DFT results

With GGA-PBEsol, we obtain for 3C-SiC in F-43m (+2% biaxial strain in the (111) plane) (remark: without LO-TO splitting) a highest optical phonon frequency at Γ of 778 cm^-1. Measurements on unstrained SiC (3C (zinc blende), F-43m) find a highest zone-centre phonon of 797.5 cm⁻¹ (292 K, FTIR reflectance).
With r²SCAN, we obtain for MoSi₂C₃ in P3m1 (remark: doubtful: it includes the strain energy of another functional's geometry) an E_f of 0.04 eV atom⁻¹.